First-principles data

Calculations on ScGeAsO₆ in P312, #149 with r2SCAN+rVV10 yield a DOS effective mass of electrons m_de of 1.67 mₑ, a hole DOS mass of 11.37 mₑ, a smallest vertical gap to the next band up among states near the conduction band edge of 0.47 eV, an electron effective mass in the lightest direction of 1.03 mₑ, a largest principal value of the conduction-band effective mass tensor of 1.28 mₑ and an abs(E_c↑ − E_c↓) of 0.00 eV. Calculations on Cs₂NaGdH₄F₂ in I4/mmm, #139 with r2SCAN+rVV10 (remark: the magnetic order is undecided) yield a maximum local magnetic moment of 6.82 μ_B, a net magnetization of 0.43 T and an energetic preference for ferromagnetism over the lowest-lying alternative ordering of 0.0 meV per magnetic atom. Calculations on the (0 1 3) face of BaCaPd₄Si₄ in Pmma, #51 with r2SCAN yield an electron work function of 3.49 eV. With r2SCAN, we obtain for the (1-10) surface of Ru4SnGe2Si in P1 a surface energy per unit area of 1.73 J m⁻². With LDA, we obtain for Sc₆Rh₈Hg₃ in P4/mmm, #123 (compare: mixture) a V_0 (LDA) of 16.32 Å3/atom and a LDA formation energy of -0.755 eV/atom. Calculations on a neutral Te vacancy in LiSr2SbTe in P63/mmc (Te-rich) with r2SCAN+rVV10 yield a formation enthalpy of 4.61 eV. With HSE06, we obtain for Bi₂GeO₅ in Cmc2₁, #36 a cell volume per atom of 14.9 Å3/atom. In the lab, it shows a volume of 14.46 Å³/atom (diffraction). Calculations on Mg2Ti18Al4C15 in C2/m with r2SCAN yield a cell volume per atom of 12.0 Å3/atom. With r2SCANh, we obtain for ZnAl₃₁As₃₁Po in Cm, #8 a cell volume per atom of 23.0 Å3/atom. With r2SCAN, we obtain for the (2 1 3) face of Hf₂RuPdAs₂ in I4̄2d, #122 (remark: may be polar) a surface energy per unit area of 1.85 J m⁻². With r2SCAN+U, we obtain for CaCo₃As₈O₁₆ in P2, #3 a density ρ of 4.28 g/cm³ and an energy relative to the most stable decomposition products of 31 meV per atom. With r2SCAN+rVV10, we obtain for Al₄SnSb₂Te in I4̄, #82 a density ρ of 4.19 g/cm³, an energy relative to the most stable decomposition products of 46 meV per atom and a cohesive energy of the solid of 3.50 eV/atom.